PET-MAD-S 1.6 (machine-learned potential) predicts that Rb2Te in P6_3/mmc, #194 (at p = 3 GPa) has a lowest optical phonon frequency at Γ (imaginary shown as negative) of 53.03 1/cm.
DFT (PBE) predicts that HfSnSi2O8 in Immm has a lowest optical phonon frequency at Γ (imaginary shown as negative) of 66.69 1/cm.
PET-MAD-S 1.6 (machine-learned potential) predicts that NbMo2 in Fmmm, #69 has a lowest optical phonon frequency at Γ (imaginary shown as negative) of 121.7 1/cm.
SevenNet-l3i5 (machine-learned potential) predicts that CoPtPdZn in Pmm2 has a lowest optical phonon frequency at Γ (imaginary shown as negative) of 60.73 1/cm.
SevenNet-0 (machine-learned potential) gives Th2Cu in I4/mcm, #140 a lowest optical phonon frequency at Γ (imaginary shown as negative) of 48.67 1/cm.
GFN1-xTB (tight binding) predicts that TiSi5N8 in I-4, #82 has a lowest optical phonon frequency at Γ (imaginary shown as negative) of 181.4 1/cm.
MACE-MPA-0 (machine-learned potential) predicts that Sc6ZnInC2 in P4/mmm, #123 has a lowest optical phonon frequency at Γ (imaginary shown as negative) of 97.93 1/cm.
In experiments on unstrained SrFCl (P4/nmm), the electronic permittivity is 2.71 (in the basal plane) and the refractive index is 1.627 (at 589 nm, least principal value). DFT (PBEsol) predicts that matlockite-type SrFCl in P4/nmm (+3% uniaxial strain along [100], other dimensions held) has a lowest optical phonon frequency at Γ (imaginary shown as negative) of 99.29 1/cm, an average ε_∞ of 2.954 and a n_avg (long-wavelength limit, mean over directions) of 1.719.
DFT (PBE) gives a sheet of ZnIn2S4 (isotropic in-plane strain of -1.2%) a lowest optical phonon frequency at Γ (imaginary shown as negative) of 19.52 1/cm.
When ZrSiO4 (phase not stated) is measured, the electronic permittivity is 3.8 (from refractive index squared). When ZrSiO4 (zircon, I41/amd) is measured, the refractive index is 1.923 (white light) and the size of the birefringence is 0.059 (high-type zircon). DFT (PBEsol) predicts that reidite (ZrSiO4) in I4_1/a, #88 has a lowest optical phonon frequency at Γ (imaginary shown as negative) of 197.8 1/cm, an average ε_∞ of 4.591, a n_avg (long-wavelength limit, mean over directions) of 2.143 and a birefringence n_∥ − n_⊥ relative to the optic axis of -0.013.
PET-MAD-S 1.6 (machine-learned potential) gives Ge4As2BrI in Cm, #8 a lowest optical phonon frequency at Γ (imaginary shown as negative) of -66.69 1/cm.
PET-OMAD-S (machine-learned potential) predicts that Si5Ge7 in P3, #143 has a lowest optical phonon frequency at Γ (imaginary shown as negative) of 66.79 1/cm.